DFT results

K6O2S [P-31m], at 3 GPa by hybrid DFT (HSE06) -> calculated energy gap 2.21 eV
ordered AlP0.5As0.25Sb0.25 [Amm2], +1.5% biaxial strain in the (001) plane by GFN1-xTB (tight binding) -> strain energy Es 2.614 meV per atom, ⟨σ∥⟩ (tension positive) 1.245 GPa
ordered InPSTe1.5Se1.5 [P1] by DFT (PBEsol) -> bulk modulus K 19 GPa
HfAgNiAl [P63mc] by DFT (r2SCAN) -> near-Fermi-level density of states (DOS, window half-width ≈ 0.2 eV) 0.556 states/eV per atom
TiTaMoAl [F-43m] by PET-OMAD-S (machine-learned potential) -> Voigt–Reuss–Hill shear modulus 44.94 GPa, VRH Young's modulus 124.0 GPa, C11 197.8 GPa, C12 157.3 GPa, C44 75.98 GPa, VRH Poisson's ratio 0.379
Ta5Pd2 [I4/mmm] by DFT (r2SCAN) -> formation enthalpy -0.23 eV per atom
vacancy-ordered double perovskite cesium hexachlorotellurate(IV) by WC -> calculated energy gap 2.62 eV [experiment: optical gap 3.15 eV (powder, 300 K, UV-vis absorption)]
TiZnRhGa [I-4m2] by DFT (r2SCAN) -> density 8.343 g cm⁻³, nearest-neighbor distance averaged over all atoms 2.645 Å, cell parameter a 4.389 Å, c-axis lattice parameter 5.909 Å, ⟨d⟩ from the Zn site to its 12 NNs 2.773 Å
HfNi6Ga [P4/mmm] by hybrid DFT (HSE06) -> calculated energy gap 0.00 eV
Pt5Pb [Cmmm] by PET-OMAD-S (machine-learned potential) (remark: without LO-TO splitting) -> top zone-centre optical mode 166 cm^-1
Sr6Ag3Al2Sn [C2] by MACE-MPA-0 (machine-learned potential) -> Voigt–Reuss–Hill shear modulus 11.37 GPa, VRH Young's modulus 29.51 GPa, highest Γ-point phonon frequency of the simulation cell 213.6 cm^-1, enthalpy of mixing ΔH_mix from the Amm2 end members Sr2AgAl and Sr2AgSn 0.223 meV per atom, VRH Poisson's ratio 0.298, speed of sound (longitudinal, polycrystalline) 3.061 km/s
Ni2Pt2Al [C2/m] by DFT (r2SCAN) -> bulk modulus K 224 GPa
ordered Al0.75Ga0.25 [Pm-3m] by DFT (r2SCAN) -> density 3.886 g cm⁻³, nearest-neighbor distance averaged over all atoms 2.834 Å, cell parameter a 4.008 Å, ⟨d⟩ from the Al site to its 12 NNs 2.834 Å
ordered Sn0.5Ge1.5O3 [R3], at 1 GPa by rVV10 (remark: without LO-TO splitting) -> top zone-centre optical mode 606 cm^-1
Ba3Zn3AsP2H3 [R3] by DFT (r2SCAN) -> calculated energy gap 1.59 eV
NbW3 [P4/mmm] by HISS -> calculated energy gap 0.00 eV
TiPt2S3Se3 [P3m1], on the lattice of HfPt2S3Se3 by r2SCAN+D3(BJ) (remark: without LO-TO splitting) -> top zone-centre optical mode 329 cm^-1
HgZn5S4Te2 [R3], +1.5% shear strain between [11-20] and [0001] by DFT (PBEsol) (remark: without LO-TO splitting) -> top zone-centre optical mode 316 cm^-1
CuNiP [F-43m] by PBEsol+DMFT -> largest paramagnetic-state d-shell local moment at long times 0.075 μB, largest instantaneous d-electron local moment 0.995 μB, quasiparticle mass renormalisation 1.241
ZnPbSn2P3Sb [P1], -0.5% biaxial strain in the (100) plane by DFT (r2SCAN) (remark: without LO-TO splitting) -> top zone-centre optical mode 336 cm^-1
MoS3 [Imma], +1% biaxial strain in the (001) plane by hybrid DFT (HSE06) -> near-Fermi-level density of states (DOS, window half-width ≈ 0.2 eV) 0.511 states/eV per atom, strain energy Es 2.205 meV per atom, ⟨σ∥⟩ (tension positive) 1.993 GPa
powellite (calcium molybdenum oxide) by DFT (PBEsol) (remark: without LO-TO splitting) -> top zone-centre optical mode 879 cm^-1 [experiment: highest zone-centre phonon 877 cm⁻¹ (Raman spectroscopy)]
rocksalt lead monoselenide [Fm-3m] by r2SCAN+rVV10 -> highest Γ-point phonon frequency of the simulation cell 82.95 cm^-1
ZnSnP2 (zinc tin diphosphide) [P-4m2], +1.6% biaxial strain in the (001) plane by DFT (PBEsol) -> calculated energy gap 0.46 eV [experiment: unstrained ZnSnP2 (I-42d): band gap 1.62 eV]
ordered Sc0.5Ga0.5N [P3m1], -4.5% uniaxial strain along [1-100], other dimensions held by PET-MAD-S 1.6 (machine-learned potential) -> frequency of the lowest Γ-point optical mode (negative values denote imaginary frequencies) 138.0 cm^-1
CsHSe3 [P2_1] by DFT (PBEsol) (remark: without LO-TO splitting) -> top zone-centre optical mode 1162 cm^-1
MoCo [P4/mmm] by SOGGA -> near-Fermi-level density of states (DOS, window half-width ≈ 0.4 eV) 0.798 states/eV per atom
Zn6ZrO8 [Fm-3m] by DFT (r2SCAN) -> hole conductivity effective mass (directional harmonic mean) 0.870 mₑ
Pt4CuAgGa2 [Cmmm] by r2SCAN+D3(BJ)-ATM -> near-Fermi-level density of states (DOS, window half-width ≈ 0.4 eV) 0.238 states/eV per atom
ordered Cs0.5Rb0.5LuO2 [P-6m2] by DFT (r2SCAN) -> volume per atom 16.9 A^3/atom
PdPt5Ge3 [Amm2] by DFT (r2SCAN) -> volume per atom 15.4 A^3/atom
ScBi2SbSe2Te4 [Pm] by mBJ -> CBM effective mass 0.32 mₑ